Measurements on In0.75Ga0.25As (alloy, F-43m) find a band gap of 0.57 eV (12 K, band-to-band photoluminescence peak). HSE gives In3GaAs4 in Amm2 a theoretical bandgap energy of 0.56 eV.
GGA-PBEsol gives a neutral tellurium antisite on the chromium site in tetragonal Cr2SnTe4 in I41/amd (28-atom cell, from the pure elements) a formation energy E_f of 0.85 eV.
GGA-PBEsol predicts that hexagonal GaIn2Mg6 in P-62m has a ΔE_f of -0.13 eV/atom.
r²SCAN0 predicts that neutral interstitial hydrogen in cubic SnRu in Pm-3m (32-atom cell) (remark: doubtful: the moment doesn't fit the electron count, so bands are partly filled on this k-mesh) has a theoretical HOMO-LUMO gap of 0.000 eV, a net μ_spin per cell of 1.5 μ_B and a maximum local spin moment of 0.252 μ_B.